Task: estimate the GFN1-xTB (tight binding) result for tetragonal PbSe2 [I4/mcm] (+1.5% strain applied along the [100] axis) (remark: without LO-TO splitting).
Answer: highest zone-center phonon 299 cm-1

Q: What does PET-OMat-S+D3(BJ) (machine-learned potential) give for β-MoSi2 [P6222] (-2.4% equibiaxial strain in (10-10))?
A: The volume is 12.6 Å³/atom.
When unstrained MoSi2 (I4/mmm) is measured, the volume is 13.42 Å³/atom (diffraction).

Task: estimate the HSE result for HgSe [P3221] (-1.5% uniaxial strain along [1-100]).
Answer: lowest optical phonon at the zone centre (negative if imaginary) 28.39 cm⁻¹

Task: estimate the r²SCAN result for monoclinic CuLuS3Sn [P21/m] (remark: without LO-TO splitting).
Answer: highest zone-center phonon 307 cm-1

Task: estimate the r2SCAN0+SOC result for Pb4CdSTe4 [R-3m] (+2% uniaxial strain along [1-100]).
Answer: volume 31.5 Å³/atom

Task: estimate the PET-OMAD-S (machine-learned potential) result for trigonal Al4BiIn2P5 [P3m1].
Answer: shear modulus (Hill average) 29.19 GPa, Young's modulus (Hill average) 76.57 GPa, elastic constant C11 110.7 GPa, elastic constant C12 50.66 GPa, elastic constant C13 39.77 GPa and elastic constant C33 127.3 GPa

Q: What does r2SCAN+D3(BJ) give for orthorhombic S2Si?
A: The energy relative to the I-42d structure is -1.33 meV/atom.

Task: estimate the r2SCAN+rVV10 result for tetragonal BPt2 [P4/mmm].
Answer: formation energy -0.10 eV/atom

Task: estimate the GGA-PBEsol result for monoclinic AuBi3Ni [P21/m] (sheared by +2.25% between the [010] and [001] axes).
Answer: lowest optical phonon at the zone centre (negative if imaginary) 30.41 cm⁻¹

Task: estimate the LDA (VWN) result for Hg4LaCd [P4/mmm] (on the lattice of Mg4LaCd).
Answer: density of states within about 0.2 eV of the Fermi level 0.497 states/eV per atom

Task: estimate the r²SCAN result for KBaSb [F-43m].
Answer: formation energy -0.98 eV/atom

Q: What does GGA-PBEsol give for tetragonal ordered BeZn0.5Hg0.5S2 [P-42m] (remark: without LO-TO splitting)?
A: The highest zone-center phonon is 539 cm-1.

Task: estimate the optPBE-vdW result for OsInO4 [P21/c].
Answer: magnetic moment 0.13 μB/atom

Task: estimate the r²SCAN result for cubic AuCa2Pd [Fm-3m].
Answer: bulk modulus 58 GPa

Task: estimate the r²SCAN result for orthorhombic S2SeY2 [Immm] (sheared by +2.25% between the [010] and [100] axes).
Answer: mean distance to the nearest neighbour 2.753 Å, shortest distance from S to its first shell of neighbours 2.724 Å and longest distance from S to its first shell of neighbours 2.727 Å

Q: What does SevenNet-l3i5 (machine-learned potential) give for SC16 AsGa?
A: The lowest optical phonon at the zone centre (negative if imaginary) is 59.74 cm⁻¹.

Q: What does rVV10 give for trigonal GaN3Sc2 [P-3m1] (+1% (0001) biaxial strain, out-of-plane dimension fixed)?
A: The calculated smallest direct gap is 1.996 eV.

Task: estimate the PET-MAD-S 1.6 (machine-learned potential) result for ZrTi3Ag4In4 [P-43m].
Answer: transverse speed of sound in a polycrystal 1.884 km/s and elastic Debye temperature 227.3 K

Q: What does EAM (force field) give for Ti2AgAl3 [R-3m] (remark: doubtful: it relaxed to a cell whose proportions differ from the given one's by over 8%; without LO-TO splitting)?
A: The highest zone-center phonon is 412 cm-1.

Q: What does GGA-PBEsol give for orthorhombic Ca3OSi [Imma] (+1% equibiaxial strain in (001))?
A: The calculated band gap is 0.00 eV.
Experiment gives unstrained Ca3OSi (Imma) a band gap of 0.87 eV (powder, diffuse reflectance).

Q: What does PBEsol+SOC give for cubic CLu3Sn [Pm-3m] (in the Sc3SnC lattice)?
A: The density of states within about 0.2 eV of the Fermi level is 0.343 states/eV per atom.

Task: estimate the HSE result for tetragonal AlPt2Rh [P4/mmm] (remark: without LO-TO splitting).
Answer: highest zone-center phonon 247 cm-1

Task: estimate the r²SCAN result for tetragonal ordered Mg0.5Cd0.25Zn0.25Se [P-42m] (in the Mg2CdZnS4 lattice) (remark: without LO-TO splitting).
Answer: highest zone-center phonon 368 cm-1

Q: What does r²SCAN give for rhombohedral AsGa2In3N4 [R3m] (+2.25% [0001] uniaxial strain, lateral dimensions fixed) (remark: without LO-TO splitting)?
A: The highest zone-center phonon is 635 cm-1.